{"compound": "W3MoSi8", "space_group": "C2/m", "system": "at 4 gigapascals", "method": "GGA-PBE", "D(E) averaged from about 0.4 eV below to about 0.4 eV above EF [states/eV per atom]": 0.131}
{"compound": "rhombohedral SbI3", "space_group": "R-3", "system": "+1% biaxial strain in the (0001) plane", "method": "r2SCAN+D3(BJ)", "theoretical Eg^dir [eV]": 2.204, "lab value": "unstrained SbI3 (R-3): band gap = 2.2 eV"}
{"compound": "Ag2Co3", "space_group": "R-3m", "method": "GGA-PBEsol", "average volume per atom [Å³ per atom]": 13.0}
{"compound": "TiTaGe2Si2", "space_group": "F222", "system": "+3% shear, axes [010] and [001]", "method": "PET-OMat-S (machine-learned potential)", "total energy per atom referenced to zero strain [meV atom⁻¹]": 3.749, "shear stress [GPa]": 2.582}
{"compound": "Ga3B3N4Sb2", "space_group": "P3m1", "method": "optB88-vdW", "D(E) averaged from about 0.4 eV below to about 0.4 eV above EF [states/eV per atom]": 0.183}
{"compound": "Na2OsO4", "space_group": "P-62m", "system": "-3.6% biaxial strain in the (0001) plane", "method": "GGA-PBE", "total energy per atom referenced to zero strain [meV atom⁻¹]": 13.70, "mean in-plane normal stress in the tension-positive convention [GPa]": -4.908}
{"compound": "Au3In", "space_group": "P-3m1", "method": "PET-MAD-S 1.6 (machine-learned potential)", "remark": "doubtful: it relaxed to a cell whose proportions differ from the given one's by over 8%", "average volume per atom [Å³ per atom]": 19.5, "lab value": "Au3In (Pmmn): volume = 17.98 Å³/atom (diffraction)"}
{"compound": "SrGeO2", "system": "2D sheet", "method": "GGA-PBE", "IP [eV]": 3.32}
{"compound": "SiO2", "space_group": "C2", "system": "-1% biaxial strain in the (001) plane", "method": "GGA-PBE", "average volume per atom [Å³ per atom]": 17.3, "lab value": "unstrained SiO2 (P3121): volume = 12.58 Å³/atom (diffraction)"}
{"compound": "WMoS4", "system": "2D sheet", "method": "HSE", "remark": "doubtful: the k-points may have missed a band edge, or a crossing of bands", "conduction band minimum below the vacuum level [eV]": 5.79}
{"compound": "Fe3Pt2Pd3Ni4", "space_group": "P2/m", "method": "r²SCAN", "magnetization M [μB/atom]": 1.24}
{"compound": "Nb6AlBi", "space_group": "Pm-3", "method": "GGA-PBEsol", "ρ [g/cm³]": 9.205, "nearest-neighbor distance averaged over all atoms [Å]": 2.615, "cell parameter a [Å]": 5.231, "avg. NN distance at the Bi site (12 neighbors) [Å]": 2.948}